Calculated properties

Q: What does HSE06 hybrid DFT give for delafossite CuGaO2 (R-3m)?
A: The theoretical minimum vertical gap between the valence and conduction bands is 3.82 eV.
As measured, CuGaO2 (Pna21) has an optical gap of 1.47 eV (at an unstated temperature, by diffuse reflectance, on a powder).

Q: What does HSE06+D3 give for AlOBr (Pca21, #29)?
A: The theoretical minimum vertical gap between the valence and conduction bands is 4.46 eV, the density is 3.47 g cm⁻³ and the energy relative to the most stable decomposition products is 56 meV per atom.

Task: estimate the QSGW result for LaMgBeH7 (P1, #1).
Answer: minimum direct band gap (QSGW) 5.79 eV

Q: What does r2SCAN meta-GGA give for LiNdO2 (R-3m, #166)?
A: The volume per atom is 13.7 Å³ per atom.